Simulation summary

SnNbS2Se2 (P-3m1), -2.4% (0001) biaxial strain | rVV10 | density of states N(E) averaged over approximately EF ± 0.2 eV: 0.380 states/eV per atom | strain energy per atom: 12.31 meV/atom | mean in-plane normal stress in the tension-positive convention: -3.670 GPa
rhombohedral LaFeO3 (R-3c), +2.4% biaxial strain in the (0001) plane | AM05 | density of states N(E) averaged over approximately EF ± 0.2 eV: 0.567 states/eV per atom | spin polarization P close to the Fermi level: -51.89 % | highest spin moment of any atom: 3.336 Bohr magnetons; vs measured: unstrained LaFeO3 (orthorhombic perovskite, Pnma): ordered moment 4.6 μB (for Fe)
GaAuNiLa (R3m) | HSE06 | density of states N(E) averaged over approximately EF ± 0.2 eV: 0.536 states/eV per atom | Fermi velocity averaged over the Fermi surface: 5.246 10⁵ m/s
PtPd2MnO6 (Cmmm), +1.5% (001) biaxial strain, out-of-plane dimension fixed | LDA+U | density of states N(E) averaged over approximately EF ± 0.2 eV: 0.413 states/eV per atom | spin polarization P close to the Fermi level: -10.23 % | highest spin moment of any atom: 4.458 Bohr magnetons
Ga2Au2ScCa (P-3m1), external pressure of 8 GPa | vdW-DF3-opt1 | density of states N(E) averaged over approximately EF ± 0.2 eV: 0.378 states/eV per atom
AlCdF6 (R-3) | PBEsol | density of states N(E) averaged over approximately EF ± 0.2 eV: 1.281 states/eV per atom
NiZnP (F-43m) | WC | density of states N(E) averaged over approximately EF ± 0.2 eV: 0.511 states/eV per atom | Fermi velocity averaged over the Fermi surface: 5.847 10⁵ m/s
Cu3PSe4 (P-43m), -1% (001) biaxial strain | MGGAC | density of states N(E) averaged over approximately EF ± 0.2 eV: 0.258 states/eV per atom